DFT results

CsNO₂ in Imm2 was studied in r²SCAN+D3(BJ) (remark: without LO-TO splitting), where its highest phonon wavenumber at q = 0 (without LO–TO splitting) equals 1348 cm⁻¹. CuZn₂ in P4/nmm was studied in DFT (r2SCAN) (remark: without LO-TO splitting), where its highest phonon wavenumber at q = 0 (without LO–TO splitting) equals 220 cm⁻¹. Ga₂AgMg₆ in P-62m was studied in DFT (PBEsol) (remark: without LO-TO splitting), where its highest phonon wavenumber at q = 0 (without LO–TO splitting) equals 263 cm⁻¹. zincblende GaAs (+3.6% uniaxial strain along [111], other dimensions held) was studied in DFT (r2SCAN) (remark: without LO-TO splitting), where its highest phonon wavenumber at q = 0 (without LO–TO splitting) equals 258 cm⁻¹. In the lab, unstrained GaAs (F-43m) shows a highest zone-centre phonon of 267.5 cm⁻¹ (zone-centre TO phonon). CaZnAl in P4/nmm was studied in PET-OMAD-S (machine-learned potential) (remark: without LO-TO splitting), where its highest phonon wavenumber at q = 0 (without LO–TO splitting) equals 268 cm⁻¹. Within MACE-MPA-0+D3(BJ) (machine-learned potential), PtK₂As₂ in Cmcm (on the lattice of K2PtP2) (remark: doubtful: it relaxed to a cell whose proportions differ from the given one's by over 8%; without LO-TO splitting) is found to have a highest phonon wavenumber at q = 0 (without LO–TO splitting) of 260 cm⁻¹. Within DFT (PBEsol), RuMo₂ in I4/mmm (remark: without LO-TO splitting) is found to have a highest phonon wavenumber at q = 0 (without LO–TO splitting) of 249 cm⁻¹. Pd₅CuTi₂ in I4/mmm (-2.4% biaxial strain in the (001) plane) was studied in CHGNet 0.3.0 (machine-learned potential) (remark: without LO-TO splitting), where its highest phonon wavenumber at q = 0 (without LO–TO splitting) equals 202 cm⁻¹. Within DFT (PBEsol), GaAgNi₂ in I4/mmm (remark: without LO-TO splitting) is found to have a highest phonon wavenumber at q = 0 (without LO–TO splitting) of 254 cm⁻¹. Within DFT (r2SCAN), Pt₃NiTa₆ in Amm2 (-1.5% biaxial strain in the (100) plane) (remark: without LO-TO splitting) is found to have a highest phonon wavenumber at q = 0 (without LO–TO splitting) of 191 cm⁻¹. Within hybrid DFT (HSE06), Ru2Pt in Immm (remark: without LO-TO splitting) is found to have a highest phonon wavenumber at q = 0 (without LO–TO splitting) of 213 cm⁻¹. ThCa₂S₄ in Cmmm (-4.5% uniaxial strain along [001], other dimensions held) was studied in DFT (PBEsol) (remark: without LO-TO splitting), where its highest phonon wavenumber at q = 0 (without LO–TO splitting) equals 287 cm⁻¹. Within DFT (PBEsol), GaSb in R-3m (remark: without LO-TO splitting) is found to have a highest phonon wavenumber at q = 0 (without LO–TO splitting) of 241 cm⁻¹. As measured, GaSb (F-43m) has a highest zone-centre phonon of 226 cm⁻¹ (by Raman scattering, on a bulk sample). HgInNO in Pmc21 was studied in DFT (r2SCAN) (remark: without LO-TO splitting), where its highest phonon wavenumber at q = 0 (without LO–TO splitting) equals 561 cm⁻¹. LiAg2SbS4 in I-4 (+1% uniaxial strain along [110]) was studied in DFT (PBEsol) (remark: without LO-TO splitting), where its highest phonon wavenumber at q = 0 (without LO–TO splitting) equals 368 cm⁻¹. Within PET-OMat-S (machine-learned potential), ordered In₀.₂₅Ga₀.₇₅P in Pm (at 6 GPa) (remark: without LO-TO splitting) is found to have a highest phonon wavenumber at q = 0 (without LO–TO splitting) of 402 cm⁻¹. arsenopyrite-type FeAsTe was studied in PET-OMat-S (machine-learned potential) (remark: without LO-TO splitting), where its highest phonon wavenumber at q = 0 (without LO–TO splitting) equals 319 cm⁻¹. Within MACE-MPA-0 (machine-learned potential), Ca2MgN2 in C2/m (remark: without LO-TO splitting) is found to have a highest phonon wavenumber at q = 0 (without LO–TO splitting) of 523 cm⁻¹. Within DFT (PBEsol), SiO₂ in I4₁/amd (on the lattice of GeO2) (remark: without LO-TO splitting) is found to have a highest phonon wavenumber at q = 0 (without LO–TO splitting) of 734 cm⁻¹. Measurements on unstrained SiO2 (rutile (stishovite), P42/mnm) find a highest zone-centre phonon of 967 cm⁻¹ (Raman scattering). Al₂Cu₃Ag₂ in C2/m (-3% uniaxial strain along [001], other dimensions held) was studied in PET-MAD-S 1.6 (machine-learned potential) (remark: without LO-TO splitting), where its highest phonon wavenumber at q = 0 (without LO–TO splitting) equals 305 cm⁻¹. Sc₂C in P-3m1 (-1% biaxial strain in the (0001) plane) was studied in WC (remark: without LO-TO splitting), where its highest phonon wavenumber at q = 0 (without LO–TO splitting) equals 488 cm⁻¹. Within DFT-LDA, ZrGe in Cmcm (+3% biaxial strain in the (001) plane, other dimensions held) (remark: without LO-TO splitting) is found to have a highest phonon wavenumber at q = 0 (without LO–TO splitting) of 238 cm⁻¹. MoSe₂ in P-6m2 was studied in r²SCAN+rVV10 (remark: without LO-TO splitting), where its highest phonon wavenumber at q = 0 (without LO–TO splitting) equals 354 cm⁻¹. In the lab, MoSe2 (2H, P63/mmc) shows a highest zone-centre phonon of 353 cm⁻¹ (few layers, film, 2 layers, 300 K, confocal Raman). Bi₂S₂Te in C2/m (+1.5% uniaxial strain along [100], other dimensions held) was studied in HSE06+D3(BJ) (remark: without LO-TO splitting), where its highest phonon wavenumber at q = 0 (without LO–TO splitting) equals 252 cm⁻¹. Within PET-OMat-S (machine-learned potential), Ir5Si in Cmmm (remark: without LO-TO splitting) is found to have a highest phonon wavenumber at q = 0 (without LO–TO splitting) of 236 cm⁻¹. Nb₄Ta₃ in I4/mmm (+1.5% biaxial strain in the (110) plane, other dimensions held) was studied in PET-OMat-S (machine-learned potential) (remark: without LO-TO splitting), where its highest phonon wavenumber at q = 0 (without LO–TO splitting) equals 182 cm⁻¹. Within DFT (PBEsol), PdZn7 in Fm-3m (remark: without LO-TO splitting) is found to have a highest phonon wavenumber at q = 0 (without LO–TO splitting) of 217 cm⁻¹. Within DFT-LDA, PbSe₂ in P4₂/mnm (remark: without LO-TO splitting) is found to have a highest phonon wavenumber at q = 0 (without LO–TO splitting) of 164 cm⁻¹. AlZnScO₄ in R3m was studied in DFT (r2SCAN) (remark: without LO-TO splitting), where its highest phonon wavenumber at q = 0 (without LO–TO splitting) equals 710 cm⁻¹. Within hybrid DFT (HSE06), MgTiCuZn in F-43m (at 5 GPa) (remark: without LO-TO splitting) is found to have a highest phonon wavenumber at q = 0 (without LO–TO splitting) of 306 cm⁻¹. Within Stillinger-Weber (force field), Cd₄HgSeTe₄ in R3m (remark: without LO-TO splitting) is found to have a highest phonon wavenumber at q = 0 (without LO–TO splitting) of 234 cm⁻¹. Within hybrid DFT (HSE06), 8H-SiC (remark: doubtful: a label or description may not fit the structure that was computed; without LO-TO splitting) is found to have a highest phonon wavenumber at q = 0 (without LO–TO splitting) of 980 cm⁻¹. Measurements on SiC (3-layer polytype, F-43m) find a highest zone-centre phonon of 795 cm⁻¹ (Raman).